DFT results

SnPbK2Cl6 (R3) was studied in HISS, where its calculated smallest valence-to-conduction band gap at the same k-point equals 3.985 eV. Within rMGGAC, titanite-type CaGe2O5 (C2/c) is found to have a calculated smallest valence-to-conduction band gap at the same k-point of 3.949 eV. Al8P4As3Sb (P3m1) (-1.5% uniaxial strain along [11-20]) was studied in PBEsol (remark: doubtful: the gap is so narrow that the bands may be crossed or inverted), where its calculated smallest valence-to-conduction band gap at the same k-point equals 0.387 eV. ordered Sr0.5Ca0.5S (P4/mmm) was studied in EV93, where its calculated smallest valence-to-conduction band gap at the same k-point equals 2.955 eV. α-PbO2-type GeO2 (biaxially strained by +0.75% in the (001) plane) was studied in HSEsol, where its calculated smallest valence-to-conduction band gap at the same k-point equals 3.801 eV. As measured, unstrained GeO2 (rutile, P42/mnm) has a band gap of 4.68 eV (10 K, optical absorption). NaScS2 (R-3m) (at the lattice parameters of ScCuS2) was studied in TASK, where its calculated smallest valence-to-conduction band gap at the same k-point equals 3.520 eV. B5Bi2As2Sb (R3m) was studied in r²SCAN+SOC, where its calculated smallest valence-to-conduction band gap at the same k-point equals 0.322 eV. Within HSE06, Zn2CaAs2 (P-3m1) is found to have a calculated smallest valence-to-conduction band gap at the same k-point of 1.363 eV. Within HSE06, HgPt3O6 (Cmmm) is found to have a calculated smallest valence-to-conduction band gap at the same k-point of 1.129 eV. SrInSnH (P3m1) was studied in evGW0@r²SCAN, where its calculated smallest valence-to-conduction band gap at the same k-point equals 1.245 eV. Within LDA, ZnGeO3 (Amm2) (uniaxially strained by +2.4% along [010], zero transverse strain) is found to have a calculated smallest valence-to-conduction band gap at the same k-point of 1.353 eV. Tl2CaGeSe4 (I-42m) (at the lattice parameters of CaTl2SiSe4) was studied in HSE06, where its calculated smallest valence-to-conduction band gap at the same k-point equals 1.349 eV. Within HSE06, ZnLiPO4 (I-4) is found to have a calculated smallest valence-to-conduction band gap at the same k-point of 7.167 eV. InTlNa2F6 (R3) was studied in HSE06, where its calculated smallest valence-to-conduction band gap at the same k-point equals 5.521 eV. RbCs2AsF6 (Fm-3m) was studied in HSE06, where its calculated smallest valence-to-conduction band gap at the same k-point equals 5.843 eV. Within LDA, Al6PAs5 (C222) (biaxially strained by +0.75% in the (001) plane) is found to have a calculated smallest valence-to-conduction band gap at the same k-point of 1.311 eV.